Computed values

rhombohedral ordered Mg0.5Zn0.5Se (space group #160), uniaxially strained by +1.5% along [0001]; DFT-PBEsol; cell parameter a 4.067 Å; c-axis length 20.44 Å; crystallographic density Dx 4.213 g/cm³; average nearest-neighbour interatomic distance 2.481 Å; shortest center-to-vertex distance in the Mg coordination polyhedron 2.535 Å; largest Mg–ligand distance in the first coordination shell 2.597 Å
trigonal Ge2SbAsTe5 (space group #156), uniaxially strained by -1.6% along [1-100]; rev-vdW-DF2; cell parameter a 4.166 Å; c-axis length 16.98 Å; crystallographic density Dx 6.314 g/cm³; average nearest-neighbour interatomic distance 2.901 Å; shortest center-to-vertex distance in the Sb coordination polyhedron 2.988 Å; largest Sb–ligand distance in the first coordination shell 3.191 Å
GeBi3SbTe7 (space group P3m1); rev-vdW-DF2; cell parameter a 4.367 Å; c-axis length 23.90 Å; crystallographic density Dx 7.210 g/cm³; average nearest-neighbour interatomic distance 3.071 Å; shortest center-to-vertex distance in the Bi coordination polyhedron 3.078 Å; largest Bi–ligand distance in the first coordination shell 3.272 Å
hexagonal ScNbInC (space group #187); DFT-PBEsol; cell parameter a 3.202 Å; c-axis length 14.71 Å; crystallographic density Dx 6.731 g/cm³; average nearest-neighbour interatomic distance 2.418 Å
Fe9Pt2Ge (space group Cmmm), -1.5% uniaxial strain along [100]; DFT-PBE; cell parameter a 5.138 Å; unit cell dimension b 15.70 Å; c-axis length 3.752 Å; crystallographic density Dx 10.59 g/cm³; average nearest-neighbour interatomic distance 2.554 Å; shortest center-to-vertex distance in the Pt coordination polyhedron 2.569 Å
rhombohedral Rh2S3 (space group #167), at 1.5 gigapascals; DFT-r2SCAN; cell parameter a 5.963 Å; c-axis length 15.75 Å; crystallographic density Dx 6.203 g/cm³; average nearest-neighbour interatomic distance 2.341 Å [measured: Rh2S3 (orthorhombic, Pbcn) at ambient pressure: density 6.4 g/cm³]
rhombohedral Hf2Zr3CN4 (space group #166), (0001) plane strained biaxially by +1%; DFT-r2SCAN; cell parameter a 3.274 Å; c-axis length 39.38 Å; crystallographic density Dx 9.522 g/cm³; average nearest-neighbour interatomic distance 2.295 Å; shortest center-to-vertex distance in the N coordination polyhedron 2.289 Å; largest N–ligand distance in the first coordination shell 2.315 Å
tetragonal Pb2HfZrO6 (space group #123), at 6 gigapascals; DFT-PBEsol; cell parameter a 4.081 Å; c-axis length 8.165 Å; crystallographic density Dx 9.526 g/cm³; average nearest-neighbour interatomic distance 2.205 Å; shortest center-to-vertex distance in the Zr coordination polyhedron 2.041 Å; largest Zr–ligand distance in the first coordination shell 2.054 Å
tetragonal ordered Ta0.5Nb0.5Co3 (space group #123); DFT-PBE; cell parameter a 3.632 Å; c-axis length 7.261 Å; crystallographic density Dx 10.88 g/cm³; average nearest-neighbour interatomic distance 2.567 Å; shortest center-to-vertex distance in the Co coordination polyhedron 2.566 Å; largest Co–ligand distance in the first coordination shell 2.569 Å
C15 ZrV2 (space group Fd-3m); DFT-r2SCAN; cell parameter a 7.337 Å; crystallographic density Dx 6.496 g/cm³; average nearest-neighbour interatomic distance 2.743 Å [measured: a = 7.439 Å (diffraction), density 6.4 g/cm³]
HfZrN2I2, sheet; DFT (LDA); cell parameter a 3.652 Å; average nearest-neighbour interatomic distance 2.424 Å; vertical height h between the lowest and highest atoms 6.852 Å
scheelite-type LuVO4 (space group I41/a); DFT-PBEsol; cell parameter a 4.963 Å; c-axis length 10.95 Å; crystallographic density Dx 7.139 g/cm³; average nearest-neighbour interatomic distance 1.822 Å [measured: LuVO4 (zircon type, I41/amd): density 6.23 g/cm³]
hexagonal HgS (space group #186), uniaxially strained by +2% along [11-20]; DFT-PBEsol; cell parameter a 4.151 Å; c-axis length 33.80 Å; crystallographic density Dx 7.548 g/cm³; average nearest-neighbour interatomic distance 2.550 Å; shortest center-to-vertex distance in the Hg coordination polyhedron 2.549 Å; largest Hg–ligand distance in the first coordination shell 2.558 Å [measured: unstrained HgS (phase not stated): density 7.73 g/cm³]
MnCo2Pd (space group P4mm); DFT-PBE; cell parameter a 2.747 Å; c-axis length 6.827 Å; crystallographic density Dx 8.998 g/cm³; average nearest-neighbour interatomic distance 2.509 Å; shortest center-to-vertex distance in the Pd coordination polyhedron 2.681 Å; largest Pd–ligand distance in the first coordination shell 2.747 Å
rhombohedral Ga4AlP2As3 (space group #160), (0001) plane strained biaxially by -0.75%; DFT-PBEsol; cell parameter a 3.914 Å; c-axis length 48.45 Å; crystallographic density Dx 4.592 g/cm³; average nearest-neighbour interatomic distance 2.387 Å; shortest center-to-vertex distance in the Ga coordination polyhedron 2.354 Å; largest Ga–ligand distance in the first coordination shell 2.452 Å
orthorhombic AsTaF8 (space group #65), at 1.5 gigapascals; PBE+D3(BJ); cell parameter a 5.789 Å; unit cell dimension b 7.164 Å; c-axis length 6.770 Å; crystallographic density Dx 4.824 g/cm³; average nearest-neighbour interatomic distance 1.905 Å; shortest center-to-vertex distance in the Ta coordination polyhedron 1.889 Å
orthorhombic SiMoN2F4 (space group #38); rev-vdW-DF2; cell parameter a 5.652 Å; unit cell dimension b 8.348 Å; c-axis length 5.145 Å; crystallographic density Dx 3.120 g/cm³; average nearest-neighbour interatomic distance 1.711 Å
cubic IrSi2 (space group #225); DFT-r2SCAN; cell parameter a 5.679 Å; crystallographic density Dx 9.006 g/cm³; average nearest-neighbour interatomic distance 2.459 Å; shortest center-to-vertex distance in the Si coordination polyhedron 2.459 Å; largest Si–ligand distance in the first coordination shell 2.459 Å
tetragonal TaVS5 (space group #107), at 2 gigapascals; DFT-PBEsol; cell parameter a 6.242 Å; c-axis length 10.76 Å; crystallographic density Dx 3.107 g/cm³; average nearest-neighbour interatomic distance 2.190 Å; shortest center-to-vertex distance in the S coordination polyhedron 2.131 Å; largest S–ligand distance in the first coordination shell 2.321 Å
trigonal CdHgZn2S4 (space group #156), at 2 gigapascals; DFT-PBE; cell parameter a 3.966 Å; c-axis length 13.23 Å; crystallographic density Dx 5.273 g/cm³; average nearest-neighbour interatomic distance 2.409 Å; shortest center-to-vertex distance in the Zn coordination polyhedron 2.326 Å; largest Zn–ligand distance in the first coordination shell 2.396 Å
orthorhombic MnFeCoPd (space group #38), (001) plane strained biaxially by -1.5%; DFT-PBE; cell parameter a 4.117 Å; unit cell dimension b 5.901 Å; c-axis length 8.576 Å; crystallographic density Dx 8.803 g/cm³; average nearest-neighbour interatomic distance 2.492 Å; shortest center-to-vertex distance in the Mn coordination polyhedron 2.491 Å
cubic AuBi3 (space group #225); DFT-PBEsol; cell parameter a 7.542 Å; crystallographic density Dx 12.76 g/cm³; average nearest-neighbour interatomic distance 3.266 Å; shortest distance between gold and a neighbouring atom 3.266 Å
Ni4SiGe3 (space group Pm), +1% uniaxial strain along [100]; DFT-PBE; cell parameter a 5.412 Å; unit cell dimension b 3.416 Å; c-axis length 5.799 Å; crystallographic density Dx 7.446 g/cm³; average nearest-neighbour interatomic distance 2.342 Å; shortest center-to-vertex distance in the Ge coordination polyhedron 2.350 Å
TaMoS2Se2 (space group P3m1), -0.75% biaxial strain in the (0001) plane; PBE+D3(BJ); cell parameter a 3.265 Å; c-axis length 12.37 Å; crystallographic density Dx 7.253 g/cm³; average nearest-neighbour interatomic distance 2.471 Å; shortest center-to-vertex distance in the Ta coordination polyhedron 2.443 Å; largest Ta–ligand distance in the first coordination shell 2.579 Å